trigonal Hg4SiGe3Te4 (No. 156), -0.75% isotropic strain within the (0001) plane
functional: r2SCAN
volume: 28 Å³ per atom

tetragonal CaPtAsN (No. 129)
functional: PBEsol
volume: 17 Å³ per atom

rhombohedral ordered Mg0.25Zn0.75O (No. 166), at a pressure of 4 GPa
functional: N12-SX
theoretical minimum vertical band gap: 3.557 eV
lab value: Mg0.25Zn0.75O (alloy, wurtzite, P63mc): band gap = 3.8 eV (film, 300 K, optical absorption)

monoclinic WAs2 (No. 12), +3% uniaxial strain parallel to [010]
functional: HSE06
volume: 17 Å³ per atom

tetragonal Zr3ScAu4 (No. 107)
functional: PBEsol
electronic DOS in a window of about ±0.2 eV centered on the Fermi energy: 0.620 states/eV per atom

Ag2HgSnS2Se2 (Fmm2)
functional: PBEsol
remark: without LO-TO splitting
maximum zone-center phonon frequency (no LO-TO splitting): 305 cm⁻¹

cubic NbNi2Sn (No. 225)
functional: HSE06
electronic DOS in a window of about ±0.2 eV centered on the Fermi energy: 0.355 states/eV per atom
⟨vF⟩: 6.059 10⁵ m/s

orthorhombic BaSrPd2Al4 (No. 38)
functional: r2SCAN
electronic DOS in a window of about ±0.2 eV centered on the Fermi energy: 0.407 states/eV per atom

orthorhombic Fe4PtNi (No. 65)
functional: PBEsol
net magnetization: 1.8 μB/atom

rhombohedral CsAgF6 (No. 166), at a pressure of 1.5 GPa
functional: r2SCAN
a-axis lattice constant: 7.793 Å
unit-cell edge length c: 7.721 Å
calculated density: 4.352 g/cm^3
average nearest-neighbour interatomic distance: 2.024 Å
mean bond length between the Cs site and its 12 nearest neighbours: 3.061 Å

rhombohedral CdZn4O2Te3 (No. 160)
functional: SevenNet-l3i5 (machine-learned potential)
volume: 23 Å³ per atom

LiScCu4 (F-43m)
functional: HSE06
volume: 14 Å³ per atom

triclinic BaSiTe3 (No. 2)
functional: HSE06
remark: doubtful
harmonic average of the effective mass of holes over crystal directions: 0.894 m0

tetragonal K2NiBr5 (No. 107)
functional: PBEsol
enthalpy of formation: -1.2 eV per atom

rhombohedral Sn2Ge3SeTe4 (No. 160), -0.8% isotropic strain within the (11-20) plane
functional: rVV10
strain energy Es: 0.859 meV/atom
mean in-plane normal stress in the tension-positive convention: -0.580 GPa

tetragonal SiS2 (I-42d), +2.25% shear strain between [110] and [001]
functional: HSE06
theoretical minimum vertical band gap: 4.342 eV